Simulation summary

According to PBEsol, a substitutional phosphorus impurity at the germanium site (PGe) in ZrNiGe half-Heusler (1 in 8) has a substitutional energy of -0.23 eV.

According to r2SCAN, Co substituting for Al (next to 3 C) in Al6C3N2 (space group R-3m) (1 in 18) has a lattice parameter a of 3.236 Å, a lattice constant c of 40.48 Å, an average bond length at the dopant site (3 nearest neighbors) of 1.882 Å and a change in average atomic volume of -0.730 %.

When YNbO4 (C2/c) is measured, the band gap is 4.56 eV (monoclinic fergusonite, powder, 300 K, diffuse reflectance). At the HSE06 level, fergusonite YNbO₄ shows a theoretical electronic band gap of 5.19 eV.

According to r2SCAN, the TiTa₂Ru₅Al₂(110) surface (space group P4/mmm) (8.7 Å film) has a mean density of states in a window of roughly ±0.2 eV centred on E_F of 0.647 states/eV per atom.

According to PBEsol+DMFT, Sc₃Mn₂PdGe₃ (space group Amm2) (remark: not the ground state) has a theoretical electronic band gap of 0.00 eV.

According to PBEsol, a substitutional phosphorus impurity at the indium site (PIn) in InBi (space group P4/nmm) (1 in 16) has a mean density of states in a window of roughly ±0.4 eV centred on E_F of 0.386 states/eV per atom.

According to PBEsol, TiSi₃O₈ (space group C2) has a lattice parameter a of 7.425 Å, a b-axis length of 7.435 Å and a lattice constant c of 7.374 Å.

According to r2SCAN, the (110) surface of Ir2ZnAl (space group Fm-3m) (6.3 Å film) has a nearest-neighbor distance averaged over all atoms of 2.544 Å, an extent of the slab's atomic coordinates along the surface normal of 4.700 Å and a shortest interatomic distance d_min of 2.497 Å.

At the LDA level, K₄ZnSb₂ (space group R3̄m) shows a theoretical smallest valence-to-conduction band gap at the same k-point of 0.813 eV.

According to MACE-MPA-0 (machine-learned potential), Zr₃CoAl₃Sn₂ (space group P6̄2m) has a volume per atom of 18.9 Å3/atom.

At the r2SCAN level, a (110) film of MgGeO₃ (about 8 Å thick, with Se for the outermost O) shows an ionisation energy of 5.07 eV.

At the r2SCAN level, a neutral platinum-site vacancy (VPt) (4-fold site) in Ca₂Pt₃AgGe₄ (space group P4̄m2) (30-atom cell) shows a mean density of states in a window of roughly ±0.4 eV centred on E_F of 0.424 states/eV per atom.